Computed values

Q: What does DFT-r2SCAN give for In₆YLa (P4/mmm)?
A: The unit-cell parameter a is 4.694 angstrom and the cell length c is 9.387 angstrom.

Task: estimate the HSE12 result for the (100) surface of Zn₂Rh₂Y (P4/mbm) (10.8 Å film) (remark: doubtful: it includes the strain energy of another functional's geometry).
Answer: surface energy 1.82 J/m²

Q: What does r²SCANh give for AgHg2BSe4 (I-4)?
A: The average volume per atom is 24.0 Å³/atom.

Task: estimate the DFT-r2SCAN result for Ag₂GeS₃ (P2₁/c).
Answer: unit-cell parameter a 6.950 angstrom, lattice parameter b 6.613 angstrom, cell length c 13.74 angstrom, density 4.685 g/cm³, average nearest-neighbor distance ⟨d_NN⟩ 2.311 angstrom and β angle of the conventional unit cell 120.3 deg
Experimentally, Ag2GeS3 (orthorhombic, Cmc21) has a density of 4.828 g/cm³ (calculated from lattice parameters, X-ray).

Task: estimate the AM05 result for Ti2WCu4Al (P21/m).
Answer: density of states N(E) averaged over approximately E_F ± 0.4 eV 0.673 states/eV per atom

Q: What does DFT-r2SCAN give for Co₂SmGe₂ (I4/mmm)?
A: The magnetic moment is 1.15 μB per atom.

Task: estimate the DFT-PBEsol result for the (010) surface of strontium tellurate (SrTeO₄) (P2/c) (12.1 Å film).
Answer: electron affinity 3.84 eV

Task: estimate the DFT (LDA) result for a neutral Sr interstitial in Sr4Bi2Sb (I-42d) (28-atom cell, from the pure elements) (remark: doubtful: it includes the strain energy of another functional's geometry).
Answer: E_f -0.27 eV

Q: What does DFT-r2SCAN give for the (11-20) surface of CdZn2STe2 (P3m1) (8.5 Å film)?
A: The ionization potential is 5.69 eV.

Q: What does rev-vdW-DF2 give for a neutral Au-on-Pd antisite in PdAuO2 (P63/mmc) (32-atom cell, from the pure elements) (remark: doubtful: it includes the strain energy of another functional's geometry)?
A: The E_f is 1.66 eV.

Q: What does DFT-PBEsol give for Al₄NiRh₂Ru (P4mm)?
A: The min. optical phonon freq. at Γ (imag. as negative) is 98.94 cm⁻¹.

Task: estimate the r²SCAN+D3(BJ) result for the (112̄0) surface of GaRhSr₂ (R3m) (8.6 Å film).
Answer: surface energy 0.79 J/m²

Task: estimate the MACE-MPA-0 (machine-learned potential) result for the (010) surface of TaVO₄ (P2₁/c) (4.7 Å film).
Answer: surface energy 1.03 J/m²

Task: estimate the DFT-r2SCAN result for the (101) surface of Al₅Ni₄Ti (P4/mmm) (11.2 Å film).
Answer: average nearest-neighbor distance ⟨d_NN⟩ 2.463 angstrom, distance between the top and bottom atomic planes of the slab 10.45 angstrom and shortest interatomic distance 2.350 angstrom

Task: estimate the DFT-PBEsol result for RaSr2S3 (P-3m1).
Answer: compression modulus 49 GPa

Task: estimate the DFT-HSE06 result for the (010) surface of lanthanum diarsenide (LaAs₂) (P2₁/c) (13.7 Å film) (remark: doubtful).
Answer: workfunction 3.26 eV

Task: estimate the r²SCAN-L result for CuAu-ordered copper indium sulfide (P4̄m2) (remark: doubtful: it includes the strain energy of another functional's geometry).
Answer: heat of formation -0.62 eV per atom
Experimentally, CuInS2 (I-42d) has a formation enthalpy of -222 kJ/mol, or -0.574 eV per atom (give or take 0.034, from 902 to 1,110 K, by Knudsen-cell mass spectrometry).

Q: What does MACE-MPA-0 (machine-learned potential) give for PdNbTa (P4/nmm)?
A: The min. optical phonon freq. at Γ (imag. as negative) is 73.92 cm⁻¹.

Task: estimate the DFT-HSE06 result for VRuRhZn (F-43m) (remark: doubtful).
Answer: calculated energy gap 0.23 eV

Task: estimate the HISS result for AlCaAsO (P6₃mc).
Answer: harmonic average of the effective mass of holes over crystal directions 0.330 m_0

Task: estimate the DFT-r2SCAN result for the (101) surface of Ru₃HfSc₂ (P4/mmm) (6.0 Å film).
Answer: average nearest-neighbor distance ⟨d_NN⟩ 2.609 angstrom, distance between the top and bottom atomic planes of the slab 4.827 angstrom and shortest interatomic distance 2.516 angstrom

Task: estimate the DFT-HSE06 result for As substituting for Se in MgCd2SSe2 (Imm2) (1 in 10).
Answer: ΔE_sub 2.54 eV

Q: What does N12 give for Bi substituting for Se (site 1 of 3) in Ag3PSe4 (Pmn21) (1 in 16) (remark: doubtful: it includes the strain energy of another functional's geometry)?
A: The ΔE_sub is 1.21 eV.

Q: What does DFT-r2SCAN give for MnReIr8 (P4/m)?
A: The average volume per atom is 14.2 Å³/atom.